DFT results

We ran r²SCAN on H-phase Ti<sub>2</sub>SC and found that its average volume per atom is 12.5 Å^3/atom. Measurements on it find a volume of 12.49 Å³/atom (diffraction).
We ran r²SCAN on Ti in Pm-3n (remark: doubtful) and found that its average volume per atom is 17.7 Å^3/atom. As measured, Ti (P63/mmc) has a volume of 17.64 Å³/atom (diffraction).
When TiTa7 in P4/mmm is calculated with GAM, the average volume per atom is 18.2 Å^3/atom.
When B<sub>5</sub>N<sub>4</sub>P in I-4m2 is calculated with vdW-DF2, the average volume per atom is 7.2 Å^3/atom.